r2SCAN predicts that 4H-zinc(II) sulfide has a V/N of 20 A^3/atom. Experiment gives it a volume of 19.81 Å³/atom (4-layer polytype, diffraction).